Computed values

Within optB88-vdW, the (100) surface of Sr5N2S2 [C2/m] (11.3 Å film) (remark: doubtful: it includes the strain energy of another functional's geometry) is found to have a surface energy σ of 0.55 J m⁻². triclinic Hg$_{5}$Zn$_{3}$Se$_{4}$Te$_{4}$ [No. 1] was studied in PET-OMAD-S (machine-learned potential), where its mean atomic volume equals 28.9 Å3/atom. S-site Se (Se$_{S}$) (site 1 of 3) in monoclinic Ba$_{2}$TeS$_{4}$ [No. 11] (1 in 16) was studied in hybrid DFT (HSE06), where its calculated width of the largest electronic gap close to E$_{F}$ equals 2.151 eV and its calculated electronic gap between occupied and empty levels equals 2.151 eV. Sn-site Bi (Bi$_{Sn}$) (6-fold site) in hexagonal GdV$_{6}$Sn$_{6}$ intermetallic [No. 191] (1 in 18) was studied in DFT (r2SCAN), where its ΔE$_{sub}$ equals 0.69 eV. Within HSEsol, the (11-20) surface of RbK5As2 [P3m1] (14.4 Å film) is found to have a calculated direct gap E$_{g}$,dir of 0.331 eV. Within DFT-PBEsol, Pt substituting for Ir (site 1 of 2) in Ti2MnIr2NiAl2 [P-4m2] (1 in 8) is found to have a ΔE$_{sub}$ of 0.01 eV. Within hybrid DFT (HSE06), Ge-site Li (Li$_{Ge}$) (site 1 of 3) in monoclinic Sn$_{2}$Ge$_{3}$S$_{2}$Se$_{3}$ [No. 8] (1 in 9) is found to have a calculated width of the largest electronic gap close to E$_{F}$ of 0.215 eV and a calculated electronic gap between occupied and empty levels of 0.000 eV. Within PBEsol+DMFT, cubic VCr$_{2}$Mn intermetallic [No. 216] is found to have a largest long-lived d-shell local moment in the paramagnetic state of 0.467 μB, a max. d-shell μ$_{inst}$ of 2.150 μB and a quasiparticle mass enhancement factor m*/m$_{b}$ of 1.444. trigonal HfNbWC$_{3}$ (hafnium niobium tungsten carbide) [No. 156] was studied in DFT (r2SCAN), where its electronic density of states near the Fermi level (within about 0.2 eV) equals 0.331 states/eV per atom. Within DFT-PBEsol, Al-site Mn (Mn$_{Al}$) (next to 9 Al and 3 Mo) in monoclinic MoAl$_{5}$ intermetallic [No. 15] (1 in 30) is found to have a ΔE$_{sub}$ of 0.34 eV. Within HISS, the (101) surface of ZrNb2N [P4/nmm] (9.4 Å film) is found to have a work function of 3.70 eV. The (110) surface of PbO2 [I4/m] (15.9 Å film) was studied in DFT (r2SCAN), where its surface energy σ equals 0.45 J m⁻². Ti2WCo3Ge3 [Amm2] was studied in hybrid DFT (HSE06), where its electronic density of states near the Fermi level (within about 0.2 eV) equals 0.394 states/eV per atom, its spin polarization near E$_{F}$ equals 9.04 % and its max. atomic spin moment m$_{s}$ equals 1.611 μB. A neutral O vacancy (site 1 of 2) in ZnAl2SnO6 [R3] (40-atom cell, from the pure elements) was studied in r²SCAN+D3(BJ)-ATM, where its defect formation energy equals 5.88 eV. Neutral antisite Rh on the Zn sublattice (Rh$_{Zn}$) in tetragonal RhZn$_{2}$Ga intermetallic [No. 123] (32-atom cell) was studied in HSE03, where its electronic density of states near the Fermi level (within about 0.4 eV) equals 0.295 states/eV per atom. Au-site Cd (Cd$_{Au}$) in orthorhombic AuAg$_{2}$ intermetallic [No. 71] (1 in 9) was studied in r²SCAN+SOC (remark: doubtful: it includes the strain energy of another functional's geometry), where its ΔE$_{sub}$ equals 0.02 eV. trigonal Nb$_{5}$MoN$_{6}$ (niobium molybdenum nitride) [No. 162] was studied in DFT-PBEsol, where its polycrystalline longitudinal sound velocity equals 8.513 km s⁻¹, its polycrystalline shear wave velocity equals 4.946 km s⁻¹ and its Debye temperature derived from elastic moduli equals 746.9 K. Within hybrid DFT (HSE06), a neutral Ar interstitial defect (Ar$_{i}$) in tetragonal ScHfSb (scandium hafnium antimonide) [No. 129] (24-atom cell) is found to have an electronic density of states near the Fermi level (within about 0.4 eV) of 0.530 states/eV per atom. Neutral antisite Cd on the Ni sublattice (Cd$_{Ni}$) in rhombohedral NiCdF$_{6}$ (nickel cadmium fluoride) [No. 148] (32-atom cell) was studied in DFT (r2SCAN), where its total spin magnetic moment of the cell equals 1.999 μB and its max. atomic spin moment m$_{s}$ equals 0.317 μB. Within DFT (r2SCAN), HfTiMn2Cu8Ga4 [I4/mmm] is found to have an electronic density of states near the Fermi level (within about 0.4 eV) of 0.313 states/eV per atom, a spin polarization near E$_{F}$ of 11.18 %, a max. atomic spin moment m$_{s}$ of 3.943 μB and a formation energy referenced to the P4/mmm phases of TiMnCu$_{4}$Ga$_{2}$ and HfMnCu$_{4}$Ga$_{2}$ of 1.152 meV per atom. orthorhombic Pb$_{3}$SrO$_{4}$ (lead strontium oxide) [No. 65] was studied in DFT (r2SCAN) (remark: doubtful: the gap is so narrow that the bands may be inverted), where its directionally averaged hole effective mass (harmonic mean) equals 0.097 m_0. Within DFT-PBEsol, a (11$\bar{2}$0) slab of rhombohedral Mo$_{2}$AlC (molybdenum aluminum carbide) [No. 160] (4.5 Å film) is found to have a surface energy σ of 2.77 J m⁻². Within DFT (r2SCAN), the neutral La vacancy (V$_{La}$) (site 1 of 4) in tetragonal CaLa$_{9}$Y$_{2}$ intermetallic [No. 123] (24-atom cell) is found to have an electronic density of states near the Fermi level (within about 0.4 eV) of 1.495 states/eV per atom. Sr-site Ti (Ti$_{Sr}$) in orthorhombic SrCu$_{2}$O$_{3}$ (strontium copper oxide) [No. 65] (1 in 6) was studied in r²SCAN+rVV10, where its spin polarization near E$_{F}$ equals -38.25 % and its max. atomic spin moment m$_{s}$ equals 0.577 μB. Within DFT (r2SCAN), S substituting for Br in RbZn2BO3Br2 [R32] (1 in 8) is found to have a unit cell dimension a of 4.978 Å, a c-axis lattice parameter of 29.43 Å, an average nearest-neighbor distance at the doped site of 2.241 Å and a ΔV/V (per-atom volumes) of -0.402 %. Within hybrid DFT (HSE06), a (110) slab of tetragonal Hf$_{2}$Pd$_{3}$Ag intermetallic [No. 99] (4.8 Å film) is found to have an electronic density of states near the Fermi level (within about 0.2 eV) of 0.381 states/eV per atom. In the lab, undoped SrB4O7 (orthorhombic Pmn21) shows an optical gap of 10.33 eV (optical absorption edge). Within hybrid DFT (HSE06), O-site N (N$_{O}$) (site 3 of 4) in orthorhombic strontium tetraborate [No. 31] (1 in 28) is found to have a calculated width of the largest electronic gap close to E$_{F}$ of 5.262 eV, a calculated electronic gap between occupied and empty levels of 3.084 eV, a total spin magnetic moment of the cell of 1 μB and a max. atomic spin moment m$_{s}$ of 0.506 μB. Within hybrid DFT (HSE06), Pd-site Sn (Sn$_{Pd}$) (site 1 of 4) in keithconnite (Pd$_{20}$Te$_{7}$) (1 in 20) is found to have an electronic density of states near the Fermi level (within about 0.4 eV) of 0.350 states/eV per atom. Within r²SCAN+SOC, the (110) surface of W2Rh3Zn [P4/mmm] (7.8 Å film) is found to have a work function of 4.73 eV. Within r²SCAN+rVV10, the neutral Ge vacancy (V$_{Ge}$) (site 1 of 2) in tetragonal ScGe$_{2}$TaO$_{8}$ [No. 119] (24-atom cell, from the pure elements) is found to have a defect formation energy of 11.42 eV. In3Al2Sb5 [I-4m2] was studied in DFT-PBEsol, where its formation energy per atom equals -0.08 eV/atom. Within vdW-DF-cx, an Ag substitutional on Cu (Ag_Cu) in MgCuO₂ [#67] (site fraction 1/8) (remark: doubtful: it includes the strain energy of another functional's geometry) is found to have a ΔE$_{sub}$ of 1.27 eV.